When Li2Ga2Se3Te [R3m] (on the lattice of In2Ga2Se3Te) is calculated with optB88-vdW, the electronic DOS in a window of about ±0.2 eV centered on the Fermi energy is 0.794 states/eV per atom.
When TaPt₂S₆ [C2/m, monoclinic] (in the TaPt₂Se₆ lattice) is calculated with r²SCAN+rVV10, the electronic DOS in a window of about ±0.2 eV centered on the Fermi energy is 0.497 states/eV per atom.
When B1 FeO is calculated with r²SCAN, the electronic DOS in a window of about ±0.2 eV centered on the Fermi energy is 0.608 states/eV per atom, the mean Fermi speed is 3.318 10⁵ m/s, the spin polarisation in the vicinity of the Fermi level is -99.92 % and the maximum local spin moment is 3.678 μB. In experiments on it, the ordered moment is 4.03 μB (for Fe, for the composition Fe₀.₉₉O, at 8 K, by neutron diffraction, on a powder).
When WCrSb₂Cl₂ [P6̄m2, hexagonal] is calculated with SCAN, the electronic DOS in a window of about ±0.2 eV centered on the Fermi energy is 0.859 states/eV per atom, the spin polarisation in the vicinity of the Fermi level is 51.17 % and the maximum local spin moment is 3.781 μB.
When Ti₃SeS₂ [P6̄m2, hexagonal] (under uniaxial strain of +0.5% in the [0001] direction) is calculated with GGA-PBEsol (remark: doubtful), the electronic DOS in a window of about ±0.2 eV centered on the Fermi energy is 0.222 states/eV per atom.
When antiperovskite Sc3InB [Pm-3m] (at 6 GPa) is calculated with MS2, the electronic DOS in a window of about ±0.2 eV centered on the Fermi energy is 0.915 states/eV per atom.
When NiZnAl2 [P21/m] (+2% biaxial strain in the (010) plane) is calculated with GGA-PBE, the electronic DOS in a window of about ±0.2 eV centered on the Fermi energy is 0.308 states/eV per atom, the E(ε) − E(0) is 5.918 meV per atom and the mean in-plane stress (negative in compression) is 3.662 GPa.
We ran GGA-PBEsol on WMoCo₂ [Cmmm, orthorhombic] and found that its electronic DOS in a window of about ±0.2 eV centered on the Fermi energy is 0.584 states/eV per atom and its mean Fermi speed is 4.994 10⁵ m/s.
We ran GGA-PBE on Ti2TaHfSi4 [Pmmm] (+2% biaxial strain in the (001) plane) and found that its electronic DOS in a window of about ±0.2 eV centered on the Fermi energy is 0.570 states/eV per atom, its E(ε) − E(0) is 5.462 meV per atom and its mean in-plane stress (negative in compression) is 2.877 GPa.
When omega-phase Nb is calculated with PW91, the electronic DOS in a window of about ±0.2 eV centered on the Fermi energy is 0.998 states/eV per atom, the mean Fermi speed is 4.473 10⁵ m/s, the C11 is 252.6 GPa, the C12 is 137.2 GPa, the C13 is 91.94 GPa and the C33 is 356.4 GPa.
We ran MS2 on Ta₃Cu [Pm3̄m, cubic] and found that its electronic DOS in a window of about ±0.2 eV centered on the Fermi energy is 1.125 states/eV per atom and its mean Fermi speed is 3.695 10⁵ m/s.
When VMoN2 [P-6m2] (-0.5% biaxial strain in the (0001) plane) is calculated with GGA-PBEsol, the electronic DOS in a window of about ±0.2 eV centered on the Fermi energy is 0.505 states/eV per atom, the E(ε) − E(0) is 1.042 meV per atom and the mean in-plane stress (negative in compression) is -3.543 GPa.